According to HSE12s, MoRuAu (I4mm) has a volume of 15.4 Å³ per atom. At the LDA level, tetragonal Al2GaInP4 (I-4, #82) shows a volume of 21.2 Å³ per atom. At the revTPSS level, hexagonal InMgZn (P-62m, #189) shows a volume of 19.2 Å³ per atom. At the PET-OMat-S (machine-learned potential) level, tetragonal O4SiSn (I-4, #82) (uniaxial [100] strain of -1.2%) shows a volume of 18.3 Å³ per atom. According to PBEsol, tetragonal CuNaO (I4/mmm, #139) has a volume of 15.0 Å³ per atom. Measurements on it find a volume of 15.27 Å³/atom (diffraction). At the BLYP level, rhombohedral F6NaRu (R-3, #148) shows a volume of 14.4 Å³ per atom. According to r2SCAN+SOC, monoclinic BeCd2MgSSe3 (Pm, #6) has a volume of 24.2 Å³ per atom. According to r2SCAN+rVV10, tetragonal Cl4OW (I4, #79) (-0.5% (001) biaxial strain) has a volume of 22.9 Å³ per atom. As measured, unstrained Cl4OW (I4) has a volume of 23.94 Å³/atom (diffraction). At the rev-vdW-DF2 level, tetragonal Nb2V (I4/mmm, #139) shows a volume of 16.5 Å³ per atom. According to MACE-MPA-0+D3(BJ) (machine-learned potential), monoclinic HfPt2Se8Sn (P2/m, #10) (uniaxial [100] strain of +1.2%) has a volume of 23.0 Å³ per atom. According to HSE06, hexagonal HfZr2 (P6/mmm, #191) has a volume of 22.7 Å³ per atom. According to HSE06, monoclinic NbSi6TaW (P2, #3) has a volume of 14.0 Å³ per atom. At the PBEsol level, monoclinic CrO4Zn (P2/c, #13) shows a volume of 9.9 Å³ per atom. According to PET-MAD-S 1.6 (machine-learned potential), tetragonal GaMoTa2 (P4/mmm, #123) has a volume of 16.5 Å³ per atom. At the r2SCAN level, tetragonal NbPd2Pt (I4/mmm, #139) shows a volume of 15.4 Å³ per atom. At the HSE12 level, trigonal BaIn3LaZn (P3m1, #156) shows a volume of 29.9 Å³ per atom. According to PBEsol, MgSiO3 (R32) (at 6 GPa) has a volume of 8.5 Å³ per atom. Measurements on MgSiO3 (Pbca) at ambient pressure find a volume of 10.42 Å³/atom (diffraction). According to HSE06, rhombohedral RbTe2Y (R-3m, #166) has a volume of 37.5 Å³ per atom. According to PBEsol, trigonal PbSe2Sn2Te (P3m1, #156) has a volume of 28.5 Å³ per atom. According to r2SCAN, RhNiSb (P4/nmm) has a volume of 15.3 Å³ per atom. At the vdW-DF2 level, rhombohedral Ge3Sn (R3m, #160) (+1.5% (0001) biaxial strain) shows a volume of 30.7 Å³ per atom. According to r2SCAN+D3(BJ)-ATM, tetragonal Ag4Mg3Zr (P4/mmm, #123) has a volume of 18.4 Å³ per atom. According to HSE12, cubic antiperovskite OSnSr3 has a volume of 27.1 Å³ per atom. According to LDA, CrGe (P213) has a volume of 12.6 Å³ per atom.